{"formula": "HfO₃Sr", "sg": "#148", "xc": "DFT (PBEsol)", "static dielectric constant": 13.2, "lab value": "HfO3Sr (orthorhombic perovskite, Pnma): static permittivity 26.2 (300 K, parallel-plate capacitance)"}
{"formula": "INaO₃", "sg": "#160", "xc": "DFT (r2SCAN)", "static dielectric constant": 6.8}
{"formula": "ordered Ca₀.₂₅Sr₀.₇₅S", "sg": "#123", "xc": "r2SCAN+D3(BJ)-ATM", "static dielectric constant": 11.1}
{"formula": "AsClSr₂", "sg": "#166", "xc": "DFT-LDA", "remark": "doubtful", "static dielectric constant": 14.4}
{"formula": "Cd₂MgS₃SeZn", "sg": "#8", "xc": "DFT (r2SCAN)", "static dielectric constant": 8.4}
{"formula": "MgS₃Te₂Zn₄", "sg": "#44", "case": "-2% uniaxial deformation along [100]", "xc": "DFT (PBEsol)", "remark": "doubtful", "static dielectric constant": 9.8}
{"formula": "Si3CN4", "sg": "Pm", "xc": "DFT (PBEsol)", "remark": "doubtful", "static dielectric constant": 9.2}
{"formula": "AuBr₇PbSn", "sg": "#1", "xc": "DFT (PBEsol)", "remark": "doubtful", "static dielectric constant": 21.9}
{"formula": "CaGeO₅Zr", "sg": "#15", "case": "(001) plane strained biaxially by +0.8%", "xc": "DFT (r2SCAN)", "static dielectric constant": 23.5}
{"formula": "AgAsK₂", "sg": "#63", "xc": "DFT (r2SCAN)", "static dielectric constant": 10.6}
{"formula": "HfO₄Zn₂", "sg": "#65", "xc": "DFT (PBEsol)", "static dielectric constant": 24.6}
{"formula": "cubic BaZrO3", "sg": "Pm-3m", "xc": "DFT (r2SCAN)", "static dielectric constant": 53.8, "lab value": "static permittivity 43 (ceramic, at 1 MHz)"}
{"formula": "Ca₂CdMgO₄", "sg": "#65", "xc": "DFT (PBEsol)", "static dielectric constant": 19.9}
{"formula": "BeCd₂SeTe₂", "sg": "#44", "xc": "DFT (PBEsol)", "remark": "doubtful", "static dielectric constant": 11.6}
{"formula": "NaSeTeY", "sg": "#24", "case": "(001) plane strained biaxially by +0.8%", "xc": "DFT (PBEsol)", "static dielectric constant": 14.0}
{"formula": "Ag₃Cs₃Sb₂", "sg": "#166", "xc": "DFT (PBEsol)", "static dielectric constant": 13.7}